DFT results

1. GaAlNP (Pmc2₁), C-for-N substitution (CN), site fraction 1/8: r2SCAN lattice constant a 3.439 Å, lattice constant b 6.138 Å, lattice constant c 5.737 Å, mean distance from the doped site to its 4 nearest neighbours 1.965 Å, change in volume per atom 0.244 %
2. La₂IrAu₃Ga₄ (P4̄m2): r2SCAN lattice constant a 4.385 Å, lattice constant c 10.54 Å
3. RuCoCu2 (P4/mmm), Mn substituting for Co, 1 in 9: PBEsol lattice constant a 2.499 Å, lattice constant c 7.594 Å, mean distance from the doped site to its 12 nearest neighbours 2.540 Å, change in volume per atom 0.454 %
4. InTe (Fm-3m), Sc substituting for In, 1 in 16: r2SCAN lattice constant a 6.238 Å, mean distance from the doped site to its 6 nearest neighbours 2.979 Å, change in volume per atom 0.367 %
5. BaGa₂Ge₂ (P3̄m1), Cu-for-Ge substitution (CuGe), dopant: Cu, 25%: r2SCAN lattice constant a 4.314 Å, lattice constant c 7.608 Å, mean distance from the doped site to its 4 nearest neighbours 2.486 Å, change in volume per atom -1.248 %
6. V₂Rh₉Al (P4/mmm), In-for-Al substitution (In_{Al}), site fraction 1/4: r2SCAN lattice constant a 3.790 Å, lattice constant c 11.40 Å, mean distance from the doped site to its 12 nearest neighbours 2.765 Å, change in volume per atom 0.899 %
7. Ba₃Si₂As₄ (C2/c): HSE06 lattice constant a 9.606 Å, lattice constant b 17.56 Å, lattice constant c 7.767 Å [experiment: a = 9.538, b = 17.425, c = 7.701 Å (structure determination, on the paper's own axes)]
8. Pb₇S₅Se₂ (P1̄): r2SCAN lattice constant a 4.267 Å, lattice constant b 9.544 Å, lattice constant c 10.45 Å
9. romarchite (tin monoxide), Mo-for-Sn substitution (MoSn), site fraction 1/16: r2SCAN+rVV10 lattice constant a 3.799 Å, lattice constant c 4.667 Å, mean distance from the doped site to its 4 nearest neighbours 2.086 Å, change in volume per atom -1.622 %
10. VW₂CN₂ (P6̄m2), Zr-for-W substitution (Zr_{W}), site fraction 1/8: r2SCAN lattice constant a 2.873 Å, lattice constant c 8.323 Å, mean distance from the doped site to its 6 nearest neighbours 2.247 Å, change in volume per atom 1.753 %
11. Hf7TiC8 (P4/mmm): r2SCAN lattice constant a 4.610 Å, lattice constant c 9.211 Å
12. Ca₂AsI (R3̄m): HSE06 lattice constant a 4.395 Å, lattice constant c 22.43 Å, density 3.744 g/cm³, mean distance to the nearest neighbour 3.044 Å, shortest distance between two atoms 2.917 Å [experiment: a = 4.397 Å]
13. Ga₂BP₃ (Cm): r2SCAN lattice constant a 6.295 Å, lattice constant b 10.91 Å, lattice constant c 6.334 Å
14. TaMoRu₃Pt₃ (P6̄m2): r2SCAN lattice constant a 5.547 Å, lattice constant c 4.417 Å
15. MnPtGe (P6̄m2): r2SCAN lattice constant a 4.271 Å, lattice constant c 2.937 Å
16. HfZr₃Ti₄N₄ (Pm): r2SCAN lattice constant a 5.162 Å, lattice constant b 3.164 Å, lattice constant c 10.38 Å
17. Y₈BTe₄S₃ (R3̄m), Se-for-S substitution (SeS), site fraction 1/6: r2SCAN lattice constant a 8.147 Å, lattice constant c 21.02 Å, mean distance from the doped site to its 6 nearest neighbours 2.863 Å, change in volume per atom 0.840 %
18. Nb2GaC MAX phase (P63/mmc), Hf substituting for Nb, 1 in 16: r2SCAN lattice constant a 3.144 Å, lattice constant c 13.59 Å, mean distance from the doped site to its 3 nearest neighbours 2.233 Å, change in volume per atom 0.601 %
19. UIr2Ge2 (I4/mmm), Ru substituting for Ir, 1 in 10: PBEsol (remark: not the ground state) lattice constant a 4.077 Å, lattice constant c 10.27 Å, mean distance from the doped site to its 4 nearest neighbours 2.416 Å, change in volume per atom 0.002 %
20. vanadium diselenide (P6̄m2), S-for-Se substitution (S_{Se}) (site 1 of 4), site fraction 1/24: rVV10 lattice constant a 3.378 Å, lattice constant c 25.18 Å, mean distance from the doped site to its 3 nearest neighbours 2.385 Å, change in volume per atom -0.618 %
21. Ru₃IrCu₂Al₆ (P4/mmm): r2SCAN lattice constant a 3.004 Å, lattice constant c 17.55 Å
22. Be₂STe (I4̄2d), N-for-S substitution (NS), site fraction 1/8: r2SCAN lattice constant a 5.236 Å, lattice constant c 10.29 Å, mean distance from the doped site to its 4 nearest neighbours 1.675 Å, change in volume per atom -3.335 %
23. Pd₆AuZn₂, thin film exposing the (010) face, approximately 11 Å in thickness, {001}-oriented with respect to the parent tetragonal axes: PBEsol lattice constant a 3.981 Å, lattice constant b 12.00 Å, mean distance to the nearest neighbour 2.641 Å, height between the outermost atoms 9.128 Å
24. BaAgSbSe₃ (P2₁/m): PBEsol lattice constant a 8.522 Å, lattice constant b 4.231 Å, lattice constant c 9.360 Å, density 6.159 g/cm³, mean distance to the nearest neighbour 2.814 Å, β of the conventional cell 105.2 °